Calculated properties

1. In3PAs2 (I-4m2), Pb-for-In substitution (Pb_{In}) (next to 4 As), biaxial ε_∥ = -1.5% on (001), 16.7% Pb: DFT-LDA (remark: doubtful) net spin magnetic moment per cell 0.000 Bohr magnetons, highest spin moment of any atom 0.000 Bohr magnetons
2. PtSeTe (P-3m1), Rh-for-Pt substitution (Rh_{Pt}) (next to 6 Te), 1-in-8 replacement: r2SCAN+rVV10 DOS near E_F (about ±0.4 eV) 0.347 states/eV per atom
3. body-centered tetragonal indium: DFT (PBE) average volume per atom 27 Å³/atom [lab value: volume 26.14 Å³/atom (diffraction)]
4. Pb2AlGa3O8 (P1): DFT-LDA average volume per atom 14 Å³/atom
5. ReMoS2Te2 (P3m1), Sb-for-Te substitution (Sb_{Te}) (next to 3 Re), 1-in-8 replacement: PBE+D3(BJ) DOS near E_F (about ±0.4 eV) 0.314 states/eV per atom
6. Ge7Si (Amm2), Sb-for-Si substitution (Sb_{Si}), 1-in-4 replacement: DFT (PBE) (remark: doubtful: it includes the strain energy of another functional's geometry) substitution energy 0.6 eV
7. (110) CsRbCl2 surface (P4/mmm), 6.7-Å-thick slab: DFT (PBEsol) surface energy γ 0.1 J/m2
8. NaAgH2F4 (C2/m): HSEsol theoretical min. direct gap 4.446 eV
9. HfSi2GeO8 (P-1): MACE-MPA-0+D3(BJ) (machine-learned potential) ΔH_f -2.8 eV atom⁻¹
10. SbBr3 (C2/m): PBE+D3(BJ) lattice parameter a 6.980 Å, unit cell dimension b 12.10 Å, lattice constant c 6.806 Å, crystallographic density D_x 4.437 g/cm3, mean nearest-neighbor separation 2.823 Å, β angle of the conventional unit cell 109.7 deg [lab value: SbBr3 (phase not stated): density 4.35 g/cm³ (298 K)]
11. (100) SnGeO4 surface (P-42_1m), 7.0-Å-thick slab: PBE+D3(BJ) ionization potential (IP) 8.0 eV
12. ScAlN2 (P4/mmm): DFT (PBE) G_Hill 167.3 GPa, VRH Young's modulus 397.4 GPa, polycrystalline Poisson's ratio ν (Hill average) 0.188, longitudinal acoustic velocity (polycrystalline average) 10.33 km s⁻¹, v_t (polycrystal) 6.405 km s⁻¹, Debye characteristic temperature from elastic data 970.3 K
13. GeSb2Se4 (R3m), sheet, 1 layer: HSEsol (remark: doubtful) electron affinity (EA) 4.8 eV
14. Zn3CdSe2STe (Pmm2): DFT (PBE) ΔH_f -0.6 eV atom⁻¹
15. (001) Ta2WSi6 surface (C222), 13.0-Å-thick slab: PET-OMat-S (machine-learned potential) surface energy γ 1.9 J/m2
16. Si3C (P3m1), neutral Si vacancy (site 8 of 9), 36-atom cell, C-rich: DFT-LDA (remark: doubtful: it includes the strain energy of another functional's geometry) E_form 0.2 eV
17. TaSi3C4 (P3m1), neutral vacant Si site (Va_{Si}) (site 2 of 3), supercell size: 32 atoms: DFT (PBE) DOS near E_F (about ±0.4 eV) 0.284 states/eV per atom
18. In2TeSe, two-dimensional structure: r2SCAN meta-GGA lattice parameter a 4.193 Å, unit cell dimension b 21.70 Å, mean nearest-neighbor separation 2.718 Å, out-of-plane distance between the outermost atoms 5.705 Å, mean separation ⟨d⟩ between indium and its 4 closest neighbors 2.765 Å
19. Al2B2P3N (Fmm2): r2SCAN+D3(BJ) ΔH_f -0.4 eV atom⁻¹
20. Ir6Pt (Immm), Co-for-Pt substitution (Co_{Pt}), doped with 14.3% cobalt: DFT (PBEsol) lattice parameter a 2.713 Å, unit cell dimension b 3.833 Å, lattice constant c 18.99 Å, mean distance between the dopant and its 12 nearest neighbours 2.690 Å, ΔV_atom/V_atom -0.583 %
21. NaCl-type sodium bromide, Hg-for-Na substitution (Hg_{Na}), 1-in-16 replacement: DFT (PBEsol) substitution energy 3.3 eV
22. (100) NbReSi4 surface (C2/m), 4.0-Å-thick slab: DFT (PBEsol) (remark: doubtful: it includes the strain energy of another functional's geometry) surface energy γ 2.4 J/m2
23. V2TaNbO8 (C222): vdW-DF-cx (remark: doubtful: it includes the strain energy of another functional's geometry) alloy formation enthalpy from the I-4m2 parent compounds VNbO4 and VTaO4 1.383 meV atom⁻¹
24. (010) Pb5SSe2Te2 surface (R3m), 6.6-Å-thick slab: DFT-LDA theoretical VBM–CBM gap 0.5 eV